We ran HSE06 on tetragonal La2ZnO4 (I4/mmm) and found that its volume is 14.6 Å³/atom.
We ran r²SCAN on tetragonal KSc2ThTe2 (P4/mmm) and found that its volume is 28.6 Å³/atom.
When orthorhombic ZnBe2S3 (Fdd2) is calculated with HSE06, the volume is 16.0 Å³/atom.
When monoclinic NiCrO2 (P21/m) is calculated with r²SCAN, the volume is 10.8 Å³/atom.
When NiIrSi4 (Aea2) is calculated with r²SCAN, the volume is 13.7 Å³/atom.
When rhombohedral ZnInAsSe (R3m) is calculated with r2SCAN+rVV10, the volume is 25.5 Å³/atom.
We ran r²SCAN on triclinic CuZn10Ga3Al4TaV5N24 (P1) and found that its volume is 11.4 Å³/atom.
We ran r2SCAN+rVV10 on tetragonal BaScON (P4/nmm) and found that its volume is 16.6 Å³/atom.
We ran r²SCAN on LaGa6 (C2/m) and found that its volume is 20.4 Å³/atom.
When monoclinic Hf4AgHg2N2 (P2/m) is calculated with r²SCAN, the volume is 16.9 Å³/atom.
When Ni7Ga (Fm-3m) is calculated with r²SCAN, the volume is 10.8 Å³/atom.
We ran r²SCAN on cubic Na6Pt2O (Fm-3m) and found that its volume is 20.4 Å³/atom.
When NiAs-type RhBi (P63/mmc) is calculated with r²SCAN, the volume is 21.0 Å³/atom. When it is measured, the volume is 20.55 Å³/atom (diffraction).
When rhombohedral Cs2RaO2 (R-3m) is calculated with r2SCAN+rVV10, the volume is 28.5 Å³/atom.
We ran r²SCAN on tetragonal Ac2InO2 (I4/mmm) and found that its volume is 26.3 Å³/atom.
When tetragonal ordered CdSn0.5Si0.5P2 (I-4) is calculated with r²SCAN, the volume is 23.3 Å³/atom.
When monoclinic ordered BiCd0.5Zn0.5O2Br0.5Cl0.5 (Pm) is calculated with r2SCAN+rVV10, the volume is 18.5 Å³/atom.
We ran r²SCAN on CoNb4S4 (C2/m) and found that its volume is 19.7 Å³/atom.
We ran PBEsol on Ni3BeSi2 (P-3m1) and found that its volume is 10.2 Å³/atom.
We ran r²SCAN on tetragonal Li4Pr2BeSiO8 (P-42m) and found that its volume is 10.4 Å³/atom.
We ran r²SCAN on CsHf3N4 (P-6m2) and found that its volume is 14.3 Å³/atom.
We ran r²SCAN on orthorhombic ordered HfGe0.5Si1.5 (Amm2) and found that its volume is 16.6 Å³/atom.
We ran r2SCAN+rVV10 on orthorhombic Rb3VSe3S (Pnma) and found that its volume is 32.2 Å³/atom.
We ran optB86b-vdW on NbI2 (I-4m2) and found that its volume is 39.8 Å³/atom.